Within PET-OMat-S (machine-learned potential), monoclinic ordered Hf0.5Zr0.5SnO4 in Pm, no. 6 (remark: without LO-TO splitting) is found to have a top zone-centre optical mode of 895 cm⁻¹.
YLuO3 in P3m1 was studied in MACE-MPA-0 (machine-learned potential) (remark: without LO-TO splitting), where its top zone-centre optical mode equals 493 cm⁻¹.
Within MACE-MPA-0 (machine-learned potential), orthorhombic Zn3SiTe in Pmmm, no. 47 (remark: doubtful: it relaxed to a cell whose proportions differ from the given one's by over 8%; without LO-TO splitting) is found to have a top zone-centre optical mode of 347 cm⁻¹.
Within EAM (force field), tetragonal CoPt2Ni in I-4m2, no. 119 (remark: without LO-TO splitting) is found to have a top zone-centre optical mode of 233 cm⁻¹.
Within DFT (PBEsol), trigonal ordered Hg0.25Zn0.75Se in P3m1, no. 156 (remark: without LO-TO splitting) is found to have a top zone-centre optical mode of 232 cm⁻¹.
trigonal BiCuCoSn in P3m1, no. 156 was studied in PET-OMat-S (machine-learned potential) (remark: without LO-TO splitting), where its top zone-centre optical mode equals 211 cm⁻¹.
As measured, SrTiO3 (Pm-3m) has a highest zone-centre phonon of 546 cm⁻¹ (cubic perovskite, earlier experimental reports). Within MACE-MPA-0 (machine-learned potential), cubic strontium titanate (remark: without LO-TO splitting) is found to have a top zone-centre optical mode of 501 cm⁻¹.
Within SevenNet-l3i5 (machine-learned potential), monoclinic ordered K2Zn0.5Hg0.5Cl4 in Pm, no. 6 (remark: without LO-TO splitting) is found to have a top zone-centre optical mode of 271 cm⁻¹.
Within MACE-MPA-0 (machine-learned potential), MgAl3 in Cmmm (+3% biaxial strain in the (001) plane) (remark: without LO-TO splitting) is found to have a top zone-centre optical mode of 261 cm⁻¹.
Pb2TiSnO6 in Pmm2 was studied in MACE-MPA-0 (machine-learned potential) (remark: without LO-TO splitting), where its top zone-centre optical mode equals 681 cm⁻¹.
As measured, unstrained CuBr (F-43m) has a highest zone-centre phonon of 135 cm⁻¹ (77 K, inelastic neutron scattering). Within PET-OMAD-S (machine-learned potential), zinc blende copper(I) bromide (uniaxially strained by +2% along [111], zero transverse strain) (remark: without LO-TO splitting) is found to have a top zone-centre optical mode of 136 cm⁻¹.
Within DFT (PBE), MgCd3Te4 in Amm2 (remark: without LO-TO splitting) is found to have a top zone-centre optical mode of 240 cm⁻¹.
trigonal Al6P5As in P3m1, no. 156 was studied in GFN1-xTB (tight binding) (remark: without LO-TO splitting), where its top zone-centre optical mode equals 431 cm⁻¹.
Within DFT (r2SCAN), LuNbO4 in P-4m2 (remark: without LO-TO splitting) is found to have a top zone-centre optical mode of 658 cm⁻¹.
NaZnAs in P4/nmm (+0.75% biaxial strain in the (001) plane) was studied in SevenNet-l3i5 (machine-learned potential) (remark: without LO-TO splitting), where its top zone-centre optical mode equals 180 cm⁻¹.
stannite Cu2CdSiTe4 in I-42m (at 4 GPa) was studied in DFT (PBEsol) (remark: without LO-TO splitting), where its top zone-centre optical mode equals 381 cm⁻¹.